DFT results

Within r2SCAN+rVV10, CuFeBr2I2 in P1 (under biaxial strain of -2% in the (010) plane) is found to have a cell volume per atom of 31 A^3/atom.
FeCo4Cu3 in Pmmm (+3% biaxial strain in the (100) plane) was studied in PBEsol, where its cell volume per atom equals 11 A^3/atom.
Within r2SCAN, TiCu4 in I4/m is found to have a cell volume per atom of 12 A^3/atom.
Bi3SbSe3 in P2_1/m was studied in PET-OMAD-S (machine-learned potential), where its cell volume per atom equals 32 A^3/atom.
In2Cu2Hf2Se5S in Pm (-3% uniaxial strain along [100]) was studied in MACE-MPA-0 (machine-learned potential), where its cell volume per atom equals 24 A^3/atom.
AgAl in P2_13 was studied in r2SCAN-L, where its cell volume per atom equals 17 A^3/atom. In the lab, AgAl (R-3m) shows a volume of 17.18 Å³/atom (diffraction).
Within HSE06, Ta4Ir5Sb5 in I-4 is found to have a cell volume per atom of 21 A^3/atom.
Rb2Ag6SnGe in R3m was studied in r2SCAN, where its cell volume per atom equals 27 A^3/atom.